Computed values

BaFe2Se3 in Pnma / revPBE / volume: 26.7 Å³ per atom [measured: volume = 24.50 Å³/atom (5 K, diffraction)]
C15 GdFe2 in No. 227 / revPBE / volume: 16.9 Å³ per atom
1T-vanadous chloride / LDA / volume: 18.3 Å³ per atom
inverse spinel magnesium ferrite in No. 74 / r2SCAN+D4 (remark: with HSE06's ε∞) / highest phonon at Γ with LO-TO splitting: 748 cm⁻¹
cadmium iron oxide spinel ferrite / PBEsol / formation energy: -1.16 eV per atom [measured: formation enthalpy = -1069.8 kJ/mol]
LaCoGe3 in No. 107 / vdW-DF-cx / spin moment of Co: 0.00 μB
Rb4Ge(P2Se6)2 in No. 29 / HSE06+D3 / formation energy: -0.64 eV per atom
BaLa2In2Se7 in No. 55, geometry optimized at the r²SCAN+rVV10 level / G₀W₀@r2SCAN / calculated least direct gap: 1.93 eV
thallium monochloride in No. 221 / r2SCAN+rVV10 / bulk modulus: 32 GPa [measured: bulk modulus = 23.6 GPa (cubic, single crystal, 293 K, from single-crystal elastic constants)]
cubic cobalt diselenide in No. 205 / B3LYP / spin moment of Co: 1.13 μB
zinc-blende aluminium arsenide / HSEsol / electronic permittivity: 8.20 [measured: electronic permittivity = 8.16]
YAu3 in Pmmn / rVV10 / volume: 20.8 Å³ per atom
thallium lead triiodide in No. 63, geometry optimized at the r²SCAN+rVV10 level / DD-RSH-CAM with spin-orbit coupling / calculated band gap: 2.41 eV [measured: band gap = 2.25 eV (single crystal)]
ScOs2 in P63/mmc / r2SCANh / formation energy: -0.42 eV per atom
Ba3InS4Cl in No. 140 / r2SCAN+D4 / lattice constant a: 8.366 Å / lattice constant c: 14.454 Å [measured: a = 8.361, c = 14.381 Å (296 K, diffraction)]
KEuGeS4 in No. 4 / vdW-DF2 (remark: the same as without the splitting, since it is a metal in vdW-DF2) / highest phonon at Γ with LO-TO splitting: 355 cm⁻¹
cubic strontium difluoride / r2SCAN / volume: 16.1 Å³ per atom [measured: volume = 16.26 Å³/atom (diffraction)]
tetragonal BaTiO3 in P4mm / LDA / lattice constant a: 3.926 Å / lattice constant c: 3.975 Å [measured: a = 3.99, c = 4.03 Å (tetragonal perovskite)]
mixed-valence perovskite CsAuCl3 / HSE06, corrected for spin-orbit coupling / calculated band gap: 1.80 eV
bismuth copper selenium oxide in No. 129 / B3LYP / elastic constant C33: 99.4 GPa / elastic constant C44: 5.7 GPa / elastic constant C66: 38.0 GPa
Cs2W3O9(TeO3) in No. 173 / RPBE (remark: it relaxed far from the starting structure) / bulk modulus: 35 GPa
zinc-blende beryllium telluride, r²SCAN-relaxed geometry / HSE06 / calculated band gap: 2.69 eV [measured: band gap = 2.8 eV]
CsCeCdSe3 in Cmcm / vdW-DF3-opt2 / spin moment of Ce: 0.99 μB
osmium sesquisilicide in No. 60 / revTPSS / lattice constant a: 11.098 Å / lattice constant b: 8.970 Å / lattice constant c: 5.562 Å [measured: a = 11.094, b = 8.927, c = 5.551 Å (diffraction, on the paper's own axes)]
zinc aluminate spinel / r2SCAN+D3 (remark: without LO-TO splitting) / highest zone-center phonon frequency: 789 cm⁻¹ [measured: highest zone-centre phonon = 758 cm⁻¹ (single crystal, Raman)]
platinum(IV) selenide in No. 164 / r2SCANh (remark: the highest polar mode's) / TO phonon at Γ: 237 cm⁻¹
rock-salt caesium fluoride in No. 225, r²SCAN-relaxed geometry / PBEsol (remark: on the structure from r²SCAN, of the electrons alone, at long wavelengths) / refractive index: 1.54 / birefringence: 0.000 [measured: refractive index = 1.48 (emission peak 390 nm)]
orthorhombic divanadium pentoxide in No. 59 / r2SCAN+rVV10 / cohesive energy: 5.94 eV per atom [measured: cohesive energy = 5.56 eV per atom]
L12 ScPt3 in No. 221 / r2SCAN / formation energy: -1.12 eV per atom [measured: formation enthalpy = -380 kJ/mol]
Heusler LiPd2Ge / HSE06+D3 / formation energy: -0.80 eV per atom
HgIn2Te4 in I-42m / vdW-DF3-opt2 / elastic constant C33: 38.0 GPa / elastic constant C44: 17.9 GPa / elastic constant C66: 23.8 GPa [measured: C33 = 44.7 GPa (defect stannite, single crystal, 77 K or room temperature, ultrasonic pulse superposition), C44 = 21.4 GPa (defect stannite, single crystal, 77 K or room temperature, ultrasonic pulse superposition), C66 = 24.1 GPa (defect stannite, single crystal, 77 K, ultrasonic)]
praseodymium hexaboride in No. 221 / PBE / lattice constant a: 4.144 Å [measured: a = 4.13 Å (cubic, X-ray diffraction)]